According to DFT-PBEsol, Pt [Fm-3m] has a DOS within ~0.2 eV of E_F of 1.778 states/eV per atom, an average electron speed at the Fermi level of 4.310 10⁵ m/s, a Hill-averaged shear modulus G_H of 67.68 GPa, a Hill-averaged Young's modulus of 188.4 GPa, a C12 of 255.5 GPa and a C44 of 80.26 GPa. Experimentally, it has a shear modulus of 62 GPa, a Young's modulus of 167 GPa (polycrystal, drawn), a C12 of 245.8 GPa (single crystal, 300 K, inelastic X-ray scattering) and a C44 of 76.5 GPa (single crystal, 300 K).
At the DFT-PBE level, PtNiAl2 [P21] (-1.6% biaxial strain in the (010) plane) shows a DOS within ~0.2 eV of E_F of 0.221 states/eV per atom, an E_strain of 6.750 meV/atom and a mean in-plane normal stress in the tension-positive convention of -5.048 GPa.
At the DFT-PBEsol level, Zr2MoRh3 [R-3m, No. 166] ((0001) plane strained biaxially by +1.5%) shows a DOS within ~0.2 eV of E_F of 0.962 states/eV per atom.
According to SCAN, Sn2HfRuO6 [Fm-3m, No. 225] (remark: doubtful: the run may have ended in a false, metastable or unconverged electronic or spin state) has a DOS within ~0.2 eV of E_F of 0.593 states/eV per atom and a maximum local spin moment of 0.001 μB.